Calculated properties

| Compound | Space group | Case | Functional | Remark | Calculated widest gap in the density of states around EF [eV] | Calculated gap between the highest occupied and lowest unoccupied levels [eV] | experiment |
|---|---|---|---|---|---|---|---|
| vacancy-ordered double perovskite Cs2PtBr6 | Fm-3m | - | GGA-PBEsol | - | 1.255 | 1.255 | optical gap = 1.88 eV (powder) |
| TeSe2 | P43212 | neutral Te vacancy, 24-atom cell | HSE06@PBE | - | 0.995 | 0.995 | - |
| Sn2PtS3Se3 | - | neutral S-on-Sn antisite (next to 3 S and 3 Se) in a sheet, 27-atom cell | HSE06@PBE | - | 1.739 | 1.739 | - |
| HfGeO4 | Pmn21 | Ta substituting for Hf, 1 in 4 | GGA-PBE | - | 1.702 | 0.000 | - |
| Zn4Se2TeS | I-42m, No. 121 | neutral interstitial Ar atom, 32-atom host supercell | GGA-PBEsol | - | 0.858 | 0.858 | - |
| CdO | Fm-3m, No. 225 | neutral native Cd interstitial, 32-atom host supercell | HSE | - | 0.273 | 0.000 | CdO (Fm-3m): optical gap = 2.3 eV (undoped) |
| 8H-ZnS | - | S-site Sb (site 3 of 4), 1 in every 24 substituted | PW91 | doubtful: the moment doesn't fit the electron count, so bands are partly filled on this k-mesh | 1.044 | 0.000 | undoped ZnS (8H, P63mc): band gap = 3.83 eV |
| CuLaOSe | P4/nmm, No. 129 | La-site Zr, 1 in every 8 substituted | GGA-PBEsol | doubtful: the moment doesn't fit the electron count, so bands are partly filled on this k-mesh | 0.875 | 0.000 | undoped CuLaOSe (P4/nmm): band gap = 2.8 eV (direct) |
| ordered MgSe0.75S0.25 | Pm-3m, No. 221 | S-site Sb, 1 in every 4 substituted | r2SCAN+rVV10 | - | 1.613 | 0.000 | - |
| ordered GaTe0.5Se0.5 | P6_3mc, No. 186 | Se-site S, 1 in every 8 substituted | HSE06@PBE | - | 1.102 | 1.102 | GaTe0.5Se0.5 (alloy, monoclinic, C2/m): band gap = 1.8 eV (nanostructure, photoluminescence) |
| β-Ge3N4 | - | neutral interstitial F atom, 28-atom host supercell | GGA-PBE | - | 1.660 | 0.000 | - |
| InVC2 | P3m1 | neutral In vacancy, 36-atom cell | GGA-PBEsol | - | 0.476 | 0.000 | - |